| Compound | Space group | System | Functional | Remark | Result | expt. |
|---|---|---|---|---|---|---|
| HfMoS4 | P-6m2 | -1% biaxial strain in the (0001) plane | PBE+D3(BJ) | - | cell parameter a 3.291 angstrom; unit-cell parameter c 12.06 angstrom; ρ<sub>calc</sub> 5.912 g/cm^3; mean nearest-neighbour (NN) spacing 2.465 angstrom; shortest S–X distance (X in the first shell) 2.432 angstrom; d<sub>max</sub> from S to its first coordination shell 2.499 angstrom | - |
| zinc-blende BN | - | - | PBE0 | - | calculated energy band gap 6.6 eV | band gap 6.0 eV (cubic (zincblende), indirect) |
| PdS<sub>2</sub> | P-3m1 | at 3 GPa | DFT (LDA) | doubtful | average Fermi velocity 4.815 10⁵ m/s | - |
| InGaSbAs | R3m | - | PET-OMat-S (machine-learned potential) | without LO-TO splitting | ω<sub>max</sub>(Γ) 229 1/cm | - |
| CrSi | P6<sub>3</sub>/mmc | spins ferromagnetic | DFT (PBEsol) | doubtful: it includes the strain energy of another functional's geometry | E<sub>f</sub> 0.5 eV/atom | CrSi (P213): formation enthalpy -15 kcal/mol (298 K) |
| hexagonal diamond Si | P6<sub>3</sub>/mmc | +1% biaxial strain in the (10-10) plane, other dimensions held | GW (G0W0 from LDA) | - | calculated energy band gap 1.0 eV | unstrained Si (4H, P63/mmc): optical gap 1.2 eV (single crystal) |
| ZnCr<sub>2</sub>S<sub>4</sub> | Fd-3m | on the lattice of CdCr2S4 | PW91 | - | net spin moment 0.9 μB per atom | unstrained ZnCr2S4 (Fd-3m): saturation moment per atom 0.8571 μB (single crystal, in a saturating field, 1.5 K, pulsed-field magnetisation) |
| SrCaSn<sub>2</sub>O<sub>6</sub> | Pmma | Pmma order with 67% unlike pairs | DFT (PBEsol) | doubtful: it includes the strain energy of another functional's geometry | E − E(Imm2 ordering) 4.595 meV/atom | - |